MgCd3Hg4Te8 (Pm), neutral Cd vacancy (site 3 of 3), 32-atom cell by HSE06 → computed widest band gap in the vicinity of the Fermi level 0.855 eV
Y3AlO6 (R-3), neutral Y interstitial, 40-atom cell by HSE06 → computed widest band gap in the vicinity of the Fermi level 4.192 eV, computed E<sub>LUMO</sub> − E<sub>HOMO</sub> 1.002 eV, total spin moment m<sub>s</sub> of the cell 1 Bohr magnetons, max. atomic spin moment m<sub>s</sub> 0.077 Bohr magnetons
Ti<sub>3</sub>GeO<sub>8</sub> (Cmmm, #65) by HSE06 → computed widest band gap in the vicinity of the Fermi level 3.138 eV, computed E<sub>LUMO</sub> − E<sub>HOMO</sub> 3.138 eV
La2PbI2 (R-3m), neutral I-on-Pb antisite, 35-atom cell by HSE06+D3(BJ) → computed widest band gap in the vicinity of the Fermi level 0.594 eV, computed E<sub>LUMO</sub> − E<sub>HOMO</sub> 0.000 eV
Ca<sub>6</sub>SeTe<sub>5</sub> (C2/m, #12), bismuth substituting for tellurium (site 1 of 3), substitution level 1/20 by r²SCAN+D3(BJ) → computed widest band gap in the vicinity of the Fermi level 1.109 eV, computed E<sub>LUMO</sub> − E<sub>HOMO</sub> 0.275 eV
BaPbHf<sub>2</sub>O<sub>6</sub> (Amm2, #38), zirconium substituting for hafnium, substitution level 1/6 by HSE06 → computed widest band gap in the vicinity of the Fermi level 5.110 eV, computed E<sub>LUMO</sub> − E<sub>HOMO</sub> 5.110 eV
CdZnSeTe (Cc, #9), copper substituting for zinc, substitution level 1/8 by LDA → computed widest band gap in the vicinity of the Fermi level 0.475 eV, computed E<sub>LUMO</sub> − E<sub>HOMO</sub> 0.000 eV
RbKAgP (Amm2, #38), neutral phosphorus-on-silver antisite, simulation box of 32 atoms by LDA → computed widest band gap in the vicinity of the Fermi level 0.560 eV, computed E<sub>LUMO</sub> − E<sub>HOMO</sub> 0.560 eV
Al<sub>2</sub>NP (Pmc2<sub>1</sub>, #26), arsenic substituting for nitrogen, substitution level 1/16 by HSE12 → computed widest band gap in the vicinity of the Fermi level 1.740 eV, computed E<sub>LUMO</sub> − E<sub>HOMO</sub> 1.740 eV
double perovskite Sr<sub>2</sub>CaWO<sub>6</sub> (P2<sub>1</sub>/c, #14) by HSE06 → computed widest band gap in the vicinity of the Fermi level 4.704 eV, computed E<sub>LUMO</sub> − E<sub>HOMO</sub> 4.704 eV [measured: band gap 3.51 eV (double perovskite, powder, optical gap quoted from earlier work)]
InGaBP<sub>3</sub> (Imm2, #44), neutral indium-on-gallium antisite, simulation box of 30 atoms by r2SCAN → computed widest band gap in the vicinity of the Fermi level 0.585 eV, computed E<sub>LUMO</sub> − E<sub>HOMO</sub> 0.585 eV
Hf5ZrN4O6 (Cm) by HSE06 → computed widest band gap in the vicinity of the Fermi level 4.317 eV, computed E<sub>LUMO</sub> − E<sub>HOMO</sub> 4.317 eV
HgGaSbTe (R3m, #160) by HSE06 → computed widest band gap in the vicinity of the Fermi level 0.290 eV, computed E<sub>LUMO</sub> − E<sub>HOMO</sub> 0.290 eV
Li<sub>2</sub>FeBr<sub>4</sub> (Cmmm, #65) by r²SCAN+rVV10 → computed widest band gap in the vicinity of the Fermi level 1.033 eV, computed E<sub>LUMO</sub> − E<sub>HOMO</sub> 1.033 eV
ZrTi<sub>2</sub>Pt<sub>3</sub>Si<sub>3</sub> (P3m1, #156), arsenic substituting for silicon (site 1 of 3), substitution level 1/12 by HSE06 → computed widest band gap in the vicinity of the Fermi level 1.637 eV, computed E<sub>LUMO</sub> − E<sub>HOMO</sub> 0.000 eV
stannite Cu<sub>2</sub>ZnSiTe<sub>4</sub> (I-42m, #121) by r²SCANh → computed widest band gap in the vicinity of the Fermi level 1.134 eV, computed E<sub>LUMO</sub> − E<sub>HOMO</sub> 1.134 eV [measured: band gap 1.47 eV (tetragonal)]
ilmenite-type ZnTiO<sub>3</sub> (R-3, #148), hafnium substituting for zinc, Hf doping level: 25% by MS1 → computed widest band gap in the vicinity of the Fermi level 3.098 eV, computed E<sub>LUMO</sub> − E<sub>HOMO</sub> 0.184 eV [measured: undoped ZnTiO3 (R-3): band gap 3.06 eV]
LiO<sub>2</sub> (P2<sub>1</sub>/c, #14), neutral oxygen-site vacancy (4-fold site), simulation box of 24 atoms by HSE06 (remark: doubtful: the cells may be in different spin or electronic states, so their differences needn't come from the stated change) → computed widest band gap in the vicinity of the Fermi level 3.399 eV, computed E<sub>LUMO</sub> − E<sub>HOMO</sub> 0.881 eV
LiVF<sub>6</sub> (C2/m, #12) by HSE06 → computed widest band gap in the vicinity of the Fermi level 5.030 eV, computed E<sub>LUMO</sub> − E<sub>HOMO</sub> 5.030 eV
zinc-blende InP, titanium substituting for indium, substitution level 1/16 by revPBE0 (remark: doubtful: the run may have ended in a false, metastable or unconverged electronic or spin state) → computed widest band gap in the vicinity of the Fermi level 1.156 eV, computed E<sub>LUMO</sub> − E<sub>HOMO</sub> 0.000 eV [measured: undoped InP (cubic (-43m), F-43m): band gap 1.35 eV]
Pb<sub>8</sub>S<sub>5</sub>Se<sub>3</sub> (P-1, #2), iodine substituting for selenium (site 1 of 2), substitution level 1/6 by HSE06 → computed widest band gap in the vicinity of the Fermi level 0.818 eV, computed E<sub>LUMO</sub> − E<sub>HOMO</sub> 0.000 eV
ZnVO<sub>3</sub> (Cmcm, #63) by HSE06 (remark: doubtful) → computed widest band gap in the vicinity of the Fermi level 3.877 eV
KCuTe (P6<sub>3</sub>/mmc, #194), cadmium substituting for copper, substitution level 1/8 by HSE06 → computed widest band gap in the vicinity of the Fermi level 0.923 eV, computed E<sub>LUMO</sub> − E<sub>HOMO</sub> 0.000 eV
Zn8SSeTe6 (Pmm2), neutral tellurium vacancy defect (site 1 of 3), 32-atom cell by PBEsol → computed widest band gap in the vicinity of the Fermi level 1.176 eV, computed E<sub>LUMO</sub> − E<sub>HOMO</sub> 1.176 eV
KThCuS3 (Cmcm), neutral Th vacancy, 36-atom cell by HSE06 → computed widest band gap in the vicinity of the Fermi level 1.739 eV, computed E<sub>LUMO</sub> − E<sub>HOMO</sub> 0.943 eV, total spin moment m<sub>s</sub> of the cell 4 Bohr magnetons, max. atomic spin moment m<sub>s</sub> 0.362 Bohr magnetons [measured: undoped KThCuS3 (Cmcm): optical gap 2.95 eV (at an unstated temperature, by optical spectroscopy)]
GaAl<sub>6</sub>As<sub>7</sub> (R3, #146) by GAM → computed widest band gap in the vicinity of the Fermi level 1.792 eV, computed E<sub>LUMO</sub> − E<sub>HOMO</sub> 1.792 eV
Cs<sub>2</sub>LiMnO<sub>4</sub> (Cmc2<sub>1</sub>, #36), nitrogen substituting for oxygen (site 2 of 3), substitution level 1/16 by HSE06 → computed widest band gap in the vicinity of the Fermi level 2.220 eV, computed E<sub>LUMO</sub> − E<sub>HOMO</sub> 2.220 eV, total spin moment m<sub>s</sub> of the cell 7 Bohr magnetons, max. atomic spin moment m<sub>s</sub> 1.633 Bohr magnetons
Ga8As5Sb3 (P-4) by HSE06 → computed widest band gap in the vicinity of the Fermi level 0.940 eV, computed E<sub>LUMO</sub> − E<sub>HOMO</sub> 0.940 eV
SrZrO<sub>3</sub> (Pnma, #62), carbon substituting for oxygen (site 1 of 2), substitution level 1/24 by HISS → computed widest band gap in the vicinity of the Fermi level 2.997 eV, computed E<sub>LUMO</sub> − E<sub>HOMO</sub> 2.997 eV, total spin moment m<sub>s</sub> of the cell 2 Bohr magnetons, max. atomic spin moment m<sub>s</sub> 1.209 Bohr magnetons
Ga<sub>3</sub>AlPAs<sub>3</sub> (Pmm2, #25), neutral gallium-on-phosphorus antisite, simulation box of 32 atoms by HSE06 → computed widest band gap in the vicinity of the Fermi level 0.894 eV, computed E<sub>LUMO</sub> − E<sub>HOMO</sub> 0.000 eV, total spin moment m<sub>s</sub> of the cell 0.000 Bohr magnetons, max. atomic spin moment m<sub>s</sub> 0.000 Bohr magnetons
SnGe2Si13 (P-42m), neutral O interstitial, 32-atom cell by GW (G0W0@PBEsol) → computed widest band gap in the vicinity of the Fermi level 0.826 eV, computed E<sub>LUMO</sub> − E<sub>HOMO</sub> 0.826 eV
Rb4Zn2PbSn (Amm2) by LDA → computed widest band gap in the vicinity of the Fermi level 0.203 eV, computed E<sub>LUMO</sub> − E<sub>HOMO</sub> 0.203 eV